First-principles data

DFT-LDA gives Zr3S4Te2 (space group P-3m1) (+0.5% biaxial strain in the (0001) plane) a volume of 23.5 Å³/atom.
PET-MAD-S 1.6 (machine-learned potential) gives thortveitite-type Y$_{2}$Si$_{2}$O$_{7}$ a volume of 13.0 Å³/atom. When it is measured, the volume is 12.92 Å³/atom (280 K, diffraction).
HSE predicts that Ru$_{2}$AuGa$_{4}$ (space group I4/mmm) has a volume of 15.7 Å³/atom.
GGA-PBEsol predicts that TaNb3P3N (space group Cm) has a volume of 14.3 Å³/atom.
rVV10 gives InSiS$_{3}$ (space group P$\bar{3}$1m) (+1% biaxial strain parallel to (0001)) a volume of 22.8 Å³/atom.
r²SCAN gives CuSi$_{2}$ (space group Fm$\bar{3}$m) a volume of 14.7 Å³/atom.
PBEsol+D3(BJ) predicts that CsRb3TeSe (space group I212121) has a volume of 44.6 Å³/atom.
HSE predicts that Ag$_{2}$HgGeTe$_{4}$ (space group I$\bar{4}$) (-1.5% biaxial strain parallel to (001)) has a volume of 32.1 Å³/atom.
SOGGA predicts that Sc$_{2}$InAl$_{3}$N$_{6}$ (space group Pm) has a volume of 9.9 Å³/atom.
HSE06+D3(BJ) gives HfZr$_{2}$S$_{2}$Se$_{4}$ (space group P3m1) (at 3 gigapascals) a volume of 21.6 Å³/atom.
r²SCAN gives Sr$_{2}$CaSnTe$_{4}$ (space group P2/m) a volume of 35.3 Å³/atom.
BEEF-vdW predicts that ordered LiIn$_{0.5}$Al$_{0.5}$Se$_{0.5}$S$_{1.5}$ (space group P1) has a volume of 22.5 Å³/atom.